We ran r2SCAN+SOC on CsZnTlF4 (I4mm) (+1% uniaxial strain along [001]) and found that its calculated Eg is 4.5 eV. We ran DFT (r2SCAN) on AuAg₃ (Fmmm) and found that its calculated Eg is 0.0 eV. When Sc₃Co₂Ga (P4/mmm) (uniaxial [001] strain of -3.6%) is calculated with WC, the calculated Eg is 0.0 eV. When SnHfS₂Se₂ (C2) is calculated with hybrid DFT (HSE06), the calculated Eg is 1.1 eV. We ran hybrid DFT (HSE06) on B3 MgTe and found that its calculated Eg is 3.3 eV. Measurements on it find a band gap of 3.6 eV. When ZnSbS (Pmn2₁) is calculated with GAM, the calculated Eg is 0.0 eV. We ran M11 on chalcopyrite CuAlTe₂ and found that its calculated Eg is 6.5 eV. In the lab, it shows a band gap of 2.18 eV (single crystal, 80 K, absorption edge from transmission and reflection). When InBAl₆N₈ (P3m1) is calculated with GW (G0W0 from r2SCAN), the calculated Eg is 2.5 eV. When Li₂TaNbO₆ (Amm2) (-0.5% (001) biaxial strain) is calculated with AM05, the calculated Eg is 3.2 eV. When CsRbGeBr₄ (I4mm) is calculated with evGW0@r2SCAN, the calculated Eg is 2.4 eV. We ran HSEsol on InGa2AlO6 (R-3) (at 2.5 GPa) and found that its calculated Eg is 4.4 eV. We ran DFT (PBEsol) on RbK2NaBr4 (P2/m) and found that its calculated Eg is 4.1 eV. When BaAgSeF (P4/nmm) is calculated with DD-RSH-CAM, the calculated Eg is 2.8 eV. We ran hybrid DFT (HSE06) on InO (I4/mmm) (at 4 GPa) and found that its calculated Eg is 1.9 eV. When IrPdCuAl (F4̄3m) (uniaxial [110] strain of +1%, laterally clamped) is calculated with hybrid DFT (HSE06), the calculated Eg is 0.0 eV. We ran PBEsol+DMFT on W₂Ni (I4/mcm) and found that its calculated Eg is 0.0 eV. When MgCdHgTe₃ (P3m1) is calculated with DFT (PBEsol) (remark: doubtful), the calculated Eg is 0.3 eV. When YHOSe (P2₁/m) is calculated with DFT (r2SCAN), the calculated Eg is 2.5 eV. We ran DFT (PBEsol) on Ba₆SrCa₂Zn₃ (Cmm2) (+1.5% (001) biaxial strain) and found that its calculated Eg is 0.0 eV. When Sc₆As₃TeSe₂ (C2/m) is calculated with hybrid DFT (HSE06), the calculated Eg is 0.0 eV. We ran DFT-LDA on MgCd₅S₆ (Cm) (-3.6% (010) biaxial strain) and found that its calculated Eg is 1.1 eV. We ran DFT (PBEsol) on MnCo₂Pd (P4mm) and found that its calculated Eg is 0.0 eV. When MoWO₆ (P4/n) is calculated with hybrid DFT (HSE06), the calculated Eg is 1.7 eV. When Ti₂Ga₃N₅ (Imm2) is calculated with hybrid DFT (HSE06), the calculated Eg is 0.0 eV. When GeSiC₂ (R3m) (uniaxial [0001] strain of -0.5%) is calculated with DFT (r2SCAN), the calculated Eg is 0.6 eV. We ran WC on BaScIn₂ (P4/mmm) and found that its calculated Eg is 0.0 eV. We ran hybrid DFT (HSE06) on kesterite Cu2ZnSnSe4 (I-4) (+2% biaxial strain in the (001) plane) and found that its calculated Eg is 0.7 eV. Measurements on unstrained Cu2ZnSnSe4 (kesterite, I-4) find a band gap of 1.0 eV (approximate value). We ran DFT (PBEsol) on BaMg₂CdGa (I4mm) and found that its calculated Eg is 0.0 eV. We ran mBEEF on Mg₂YSi₂ (P4/mmm) (+1.6% biaxial strain in (001), no Poisson relaxation) and found that its calculated Eg is 0.0 eV. We ran OFR2 on Ni2PtAg3Bi6 (R-3) (+1% biaxial strain in the (0001) plane, other dimensions held) and found that its calculated Eg is 0.0 eV. We ran HSE12 on ScPtCuIn (F-43m) and found that its calculated Eg is 0.0 eV. When Na₃Ag₂AuF₆ (C2/m) (-0.8% (001) biaxial strain) is calculated with hybrid DFT (HSE06), the calculated Eg is 3.4 eV.